BaSrZr2O6 (Pmm2), -3% uniaxial strain along [001]; MACE-MPA-0 (machine-learned potential); volume 14.9 Å³ per atom
TaTiN2 (Imm2, orthorhombic), Imm2 site ordering, fraction of unlike pairs = 75%; MACE-MPA-0 (machine-learned potential); volume 10.3 Å³ per atom
PHF2 (P212121, orthorhombic), external pressure of 6 GPa; rev-vdW-DF2; volume 10.1 Å³ per atom
ScTe (Fm-3m); GGA-PBEsol; volume 24.5 Å³ per atom [experiment: ScTe (P63/mmc): volume 24.71 Å³/atom (293 K, diffraction)]
simple cubic arsenic; r²SCAN; volume 19.8 Å³ per atom [experiment: As (R-3m): volume 21.33 Å³/atom (78 K, diffraction)]
Zn4WO7 (F-43m, cubic); SevenNet-l3i5 (machine-learned potential); volume 13.7 Å³ per atom
HfZr2CN2 (P3m1, trigonal), -2% equibiaxial strain in (11-20); GGA-PBE; volume 12.0 Å³ per atom
Ta2WMo2 (Fmmm, orthorhombic), ε_[001] = +0.8%, uniaxial; GGA-PBEsol; volume 16.3 Å³ per atom
BaMn2P2 (P-3m1, trigonal); GGA-PBEsol; volume 18.5 Å³ per atom [experiment: BaMn2P2 (I4/mmm): volume 21.29 Å³/atom (diffraction)]
Na3SI (Pm-3m, cubic); PET-MAD-S 1.6 (machine-learned potential); volume 29.5 Å³ per atom
WMoS2Se2 (P-6m2), -3% biaxial strain in the (0001) plane; GFN1-xTB (tight binding) (remark: doubtful: it relaxed to a cell whose proportions differ from the given one's by over 8%); volume 17.2 Å³ per atom
NiPt (R-3m, rhombohedral); MACE-MPA-0 (machine-learned potential); volume 13.6 Å³ per atom